Calculated properties

formula & space group & system & method & remark & result & experiment \\
\hline
MoSi2 & - & (001) thin film, about 8 Å thick, with aluminum in place of the outermost silicon & PBEsol & - & DOS within ~0.2 eV of EF 0.739 states/eV per atom & - \\
MnCoAlB2 & Amm2 & (010) surface, 7.2 Å film & SevenNet-l3i5 (machine-learned potential) & - & surface energy σ 2.70 J/m2 & - \\
Al2Ga3N4P & Cm & neutral missing Ga atom (site 3 of 3), 30-site supercell & LDA & doubtful: the moment doesn't fit the electron count, so bands are partly filled on this k-mesh & total spin moment per cell 0.886 μB; largest local magnetic moment (spin contribution) 0.418 μB & - \\
Bi3InS2SeTe3 & Imm2 & - & SOGGA & - & calculated E_gap 0.00 eV & - \\
Fr2GeP2 & Ibam & substitutional Nb on the Ge site, doped with 25% niobium & HSE06 & - & cell parameter a 7.843 Å; cell length b 14.63 Å; c-axis lattice parameter 6.416 Å; doped-site bond distance d_avg, averaged over the 4 nearest neighbours 2.428 Å; lattice volume change on a per-atom basis 0.863 % & - \\
Cu5Ge & C2/m & (100) surface plane, t_film = 7.6 Å & r2SCAN & doubtful & DOS within ~0.2 eV of EF 0.256 states/eV per atom & - \\
Nb2ZrSnS8 & P2/m & - & GFN1-xTB (tight binding) & doubtful: it relaxed to a cell whose proportions differ from the given one's by over 8% & DOS within ~0.4 eV of EF 0.796 states/eV per atom & - \\
CrInFBr2 & P4/mmm & neutral In-on-Cr antisite, 30-site supercell & PBEsol & doubtful & spin polarization near EF 86.00 % & - \\
InSbSSe2 & P3m1 & 2D sheet, 3-layer stack & PET-OMat-S+D3(BJ) (machine-learned potential) & - & energy of cleavage 0.38 J/m2 & - \\
Ga2Cu4LaCa2 & C2/m & - & r2SCAN & - & cell parameter a 10.46 Å; cell length b 4.272 Å; c-axis lattice parameter 8.245 Å; D_calc 5.635 g/cc; nearest-neighbor distance averaged over all atoms 2.652 Å; β (conventional cell) 101.3 deg & - \\
orthorhombic GaLaO3 & Pnma & - & HSE06 & - & cell parameter a 5.506 Å; cell length b 7.780 Å; c-axis lattice parameter 5.505 Å & a = 5.49, b = 7.771, c = 5.523 Å (diffraction, on the paper's own axes) \\
Ni3Co & Imm2 & (100) surface plane, t_film = 7.3 Å & LDA & doubtful: it includes the strain energy of another functional's geometry & surface energy σ 3.46 J/m2 & - \\